Simulation summary

Crystal & Case & experiment & Functional & Remark & Result \\
\hline
gas-phase reaction Al(CH3CH(CH2)CH3)Br2 → Al(CH3CHCH2)Br2 + CH3 & - & - & a collision-limit estimate on ωB97M(2)//PBE0-D3(BJ) with Lindemann falloff & not checked against measurements & log10(k_max / s⁻¹) at 300 °C in 100 Pa N₂, with k_max an upper bound on the rate constant -11.8 \\
O(2×2)/Ru(0001) surface with hcp-site O at 1/4 ML coverage & Ru atom (bonded to 4 O) of intact adsorbed RuO4, adsorbed at an areal density of 0.99/nm² & - & PBEsol ΔSCF on r²SCAN+rVV10 geometries & its lab check passed, but had no case like this; partly dissociated, with a bond stretched by over 18%; at best metastable, as a reacted form is lower; less sure for a transition metal in a compound & binding energy Eb of the ruthenium 3d5/2 level with respect to the Fermi energy after calibration to one experimental line 281.14 eV; Ru 3d5/2 core-level shift with respect to the substrate line 1.15 eV \\
an extra Ir atom in amorphous Si3N4 & mean over cells' lowest sites & - & PBEsol on r²SCAN geometries & not checked against measurements; a learned potential made the glass; the guest binds to a flaw of the glass in some cells; charge or spin leaves the guest in some cells; an electronic state is unsure; inside a band & (+3/+2) defect level above the top of the valence band -0.01 eV \\
unmodified Cu₂O (111) surface & ordered monolayer of the phosphonic acid C18H39O3P (R-PO(OH)2 → RPO3H* + H*, R = octadecyl, H* on a surface anion), 1-molecule cell, 3.23 molecules/nm² & - & r²SCAN+rVV10 on rev-vdW-DF2 geometries & this kind of calculation missed its lab check; such changes were mostly too negative; a non-stoichiometric surface may be more stable; includes a rearrangement of the surface & ΔWF upon coating (vacuum-level offset, band bending not included) -0.89 eV \\
L12 lanthanum tristannide & - & electron–phonon coupling constant = 0.8 (by McMillan's formula, experimental value quoted from Toxen et al.) & RPBE & not checked against measurements; the lattice has imaginary phonons at 295 K in one or more functionals & electron-phonon interaction constant lambda 0.929; λtr 0.939; logarithmic mean phonon energy, ω_log 8.05 meV \\
halite-structured Al₀.₆₇Sc₀.₃₃N with a cation-site Mg occupancy of 4.17% and an anion-site O occupancy of 4.17% & σ = 0, single SQS configuration, Al₃₀Sc₁₆Mg₂N₄₆O₂ & - & r2SCAN & the same calculation in r2SCAN+rVV10 missed its lab check & ΔE relative to wurtzite 136.9 meV per formula unit \\
the gas-phase ion-pair formation e⁻ + TiF4(OMe2) → TiF3(OMe2)⁺ + F⁻ + e⁻ & - & - & PBE0-D3(BJ)//ωB97X-D3(BJ) & not checked against measurements & thermochemical threshold at 0 K 9.02 eV \\
silicon-rich hydrogenated amorphous silicon nitride (SiN:H) with 13% H (modelled as Si52N56H16) & reaction Si-N + HF → Si-F + H-N of one molecule with one Si-N bond, at one 1.75 Å bond picked as typical, with the attacked Si bonded to 4 N, and the leaving N to 3 Si at angles of 118° and 127° to the bond & - & PBE0-D3(BJ) on r²SCAN+rVV10 geometries & the glass is a bond-switching model; the attacked bond doesn't fully break & computed Γ-point electronic gap of the cell in the reaction's final state 4.05 eV \\